Calculated properties

| formula | symmetry | case | method | remark | result | measured |
|---|---|---|---|---|---|---|
| Be2Zn3Se2Te3 | R3m | - | PET-OMAD-S (machine-learned potential) | - | ΔE_f -0.47 eV per atom | - |
| ScGa2BAs4 | Pm | - | GLLB-SC | - | electron band mass 0.08 m_e | - |
| GeSc2Te4 | No. 119 | - | PBEsol | - | ΔE_f -0.82 eV per atom | - |
| PbSrCrBiSe6 | F-43m | - | AM05 | - | magnetic moment 0.24 μB per atom | - |
| BeCdNCl | P3m1 | at 5 GPa | PBEsol | - | cell volume per atom 15.8 Å³ per atom | - |
| α-caesium antimony chloride | No. 150 | under biaxial strain of -0.75% in the (11-20) plane | PBE | - | cell volume per atom 35.6 Å³ per atom | unstrained Cs3Sb2Cl9 (P321): volume = 33.68 Å³/atom (diffraction) |
| SnSi5Ge6 | No. 115 | - | PET-OMAD-S (machine-learned potential) | - | bulk modulus 70 GPa | - |
| anatase (titanium(IV) oxide) | - | under biaxial strain of +0.75% in the (001) plane | PBEsol | - | a 3.801 Å; lattice parameter c 9.447 Å; crystal density 3.887 g/cm3; mean distance to the closest neighbouring atom 1.939 Å; shortest O nearest-neighbour distance 1.939 Å; longest O bond length in the first coordination shell 1.975 Å | unstrained TiO2 (anatase, I41/amd): a = 3.782, c = 9.502 Å, density = 3.9 g/cm³ |
| Al2PAs | No. 156 | [0001] axis strained uniaxially by +2% | RPBE | - | reciprocal of the direction-averaged inverse hole effective mass 0.338 m_e; strain energy per atom 3.671 meV atom⁻¹; σ (uniaxial, tension positive) 2.610 GPa | - |
| α-cristobalite silicon(IV) oxide | - | - | PBEsol | doubtful | crystal density 2.275 g/cm3; a 5.015 Å; lattice parameter c 6.976 Å | density = 2.3 g/cm³ (cristobalite, listed as specific gravity), a = 4.972, c = 6.922 Å (α-cristobalite) |
| Cd2AsBr | - | ultrathin sheet | rSCAN | doubtful | electron affinity χ 4.39 eV | - |
| WAsI | No. 6 | under biaxial strain of -4.5% in the (001) plane | LDA | - | DOS near E_F (about ±0.4 eV) 0.509 states/eV per atom | - |
| Na4FeO3 | Cc | +2% uniaxial strain along [001] | r2SCAN | doubtful | reciprocal of the direction-averaged inverse hole effective mass 2.792 m_e | - |
| Ru2PdNiSi8 | P2/m | - | r2SCAN | - | cell volume per atom 14.6 Å³ per atom | - |
| ZrMoN2 | P-3m1 | - | PBE | - | ΔE_f -0.81 eV per atom | - |
| Mn3Co2NiPb6 | Cmmm | - | MACE-MPA-0 (machine-learned potential) | - | bulk modulus 60 GPa | - |